DFT results

BaSiTeO6 (space group P-6c2) was studied in DFT-PBEsol, where its calculated minimum direct energy gap equals 3.579 eV.

ThO2 (space group Fm-3m) (-2.25% uniaxial strain along [111]) was studied in RS-DDH, where its calculated minimum direct energy gap equals 6.670 eV. In experiments on unstrained ThO2 (Fm-3m), the band gap is 5.75 eV.

RbBaBi (space group #194) (same cell size and shape as RbBaSb) was studied in DFT-HSE06, where its calculated minimum direct energy gap equals 0.578 eV.

Be4SO3 (space group #38) ((001) biaxial strain, ε = -1%) was studied in DFT-PBEsol, where its calculated minimum direct energy gap equals 2.771 eV.

Within rVV10, ordered AlSb0.6As0.4 (space group #8) ((001) biaxial strain, ε = +2.25%) is found to have a calculated minimum direct energy gap of 1.005 eV.

Cd6SeTe5 (space group #115) (same cell size and shape as Hg6SeTe5) was studied in DFT-r2SCAN, where its calculated minimum direct energy gap equals 1.040 eV.

Within DFT-HSE06, ordered GeSe0.5Te0.5 (space group #160) is found to have a calculated minimum direct energy gap of 1.475 eV.

AlN (space group F-43m) was studied in HSE03, where its calculated minimum direct energy gap equals 5.337 eV. Experimentally, AlN (F-43m) has a smallest direct gap of 5.93 eV (film, spectroscopic ellipsometry).

Within DFT-HSE06, YInF4 (space group #15) is found to have a calculated minimum direct energy gap of 3.609 eV.

Within DFT-HSE06, ordered Mg0.25Hg0.5Zn0.25Te (space group #160) is found to have a calculated minimum direct energy gap of 0.739 eV.

Lu7InO12 (space group #6) (same cell size and shape as Sc7InO12) was studied in r²SCAN+rVV10, where its calculated minimum direct energy gap equals 3.245 eV.

Cs2NaInBr6 (space group #225) was studied in DFT-r2SCAN, where its calculated minimum direct energy gap equals 2.454 eV.

Within DFT-HSE06, CaV2O6 (space group C2/m) (-4.5% biaxial strain in the (001) plane) is found to have a calculated minimum direct energy gap of 4.680 eV.

Within DFT-r2SCAN, ordered Hg0.25Mg0.75Se0.25Te0.75 (space group #156) is found to have a calculated minimum direct energy gap of 1.051 eV.

KCuS (space group #62) was studied in DFT-HSE06, where its calculated minimum direct energy gap equals 3.103 eV, its G_H equals 6.13 GPa, its VRH-averaged elastic modulus E equals 16.44 GPa, its Poisson's ratio (Voigt–Reuss–Hill average) equals 0.342, its polycrystalline longitudinal elastic wave velocity v_l equals 3.219 km/s and its shear sound speed (polycrystalline) equals 1.578 km/s.

BaZnO2 (barium zincate) (space group #63) was studied in DFT-HSE06, where its calculated minimum direct energy gap equals 3.846 eV.

Within DFT-HSE06, Au2S (aurous sulfide) (space group #224) (2 GPa) is found to have a calculated minimum direct energy gap of 2.876 eV.

MgCu2SiS2Se2 (space group #42) was studied in DFT-HSE06, where its calculated minimum direct energy gap equals 2.437 eV.

Cu2InAlTe2Se2 (space group P1) was studied in optB88-vdW, where its calculated minimum direct energy gap equals 0.390 eV.

Within DD-PBE0, monoclinic aluminium niobate is found to have a calculated minimum direct energy gap of 6.189 eV.

Within DFT-HSE06, Mg2BeHgS4 (space group R3m) is found to have a calculated minimum direct energy gap of 2.175 eV.

Within DD-r²SCANH, wurtzite boron phosphide is found to have a calculated minimum direct energy gap of 3.571 eV. When BP (F-43m) is measured, the smallest direct gap is 4.25 eV (film, photo- and electroreflectance).

Within HSE06+D3(BJ), BiSb3S6 (space group #8) is found to have a calculated minimum direct energy gap of 1.102 eV.

ordered InTa0.5Nb0.5O4 (space group #3) ((010) biaxial strain, ε = +0.75%) was studied in DFT-HSE06, where its calculated minimum direct energy gap equals 5.117 eV.